Within rev-vdW-DF2, β-H2NiO2 (initially P-3m1) is found to have an atomic volume of 7.6 Å³ per atom. In the lab, H2NiO2 (P-3m1) shows a volume of 7.80 Å³/atom (293 K, diffraction).

GeSiN2O [Cm] (-2.4% biaxial strain in the (001) plane) was studied in AM05, where its atomic volume equals 12.5 Å³ per atom.

Within PBEsol, ErO2S2Ta [R-3m, No. 166] is found to have an atomic volume of 15.0 Å³ per atom.

titanium tantalum nitride (TiTa3N4) [R-3m, No. 166] (at 2 gigapascals) was studied in PBE, where its atomic volume equals 10.4 Å³ per atom.

FeNi2 intermetallic [I4/mmm, No. 139] (under biaxial strain of +2.4% in the (001) plane) was studied in SevenNet-0 (machine-learned potential), where its atomic volume equals 10.9 Å³ per atom.

Within PET-MAD-S 1.6 (machine-learned potential), PbPd2O3 [Cmmm] (at 12 GPa) is found to have an atomic volume of 13.0 Å³ per atom.

ordered Cd0.5Zn0.5Se0.75Te0.25 [Cm, No. 8] was studied in r2SCAN, where its atomic volume equals 27.1 Å³ per atom.

Within GFN1-xTB (tight binding), Mo3TiS5Se3 [P3m1] (remark: doubtful: it relaxed to a cell whose proportions differ from the given one's by over 8%) is found to have an atomic volume of 18.5 Å³ per atom.